First-principles data

With HSE06, we obtain for the (100) surface plane of PbSnO$_{3}$ (lead metastannate) [C2/m, no. 12] (thickness t = 12.6 Å) a theoretical smallest direct gap of 3.184 eV. In the lab, bulk PbSnO3 (Fd-3m) shows a band gap of 2.8 eV (powder, UV-vis diffuse reflectance).

With PBEsol, we obtain for the (100) surface plane of BaGeO$_{3}$ (barium metagermanate) [P2$_{1}$2$_{1}$2$_{1}$, no. 19] (thickness t = 6.8 Å) a surface energy of 0.59 J/m².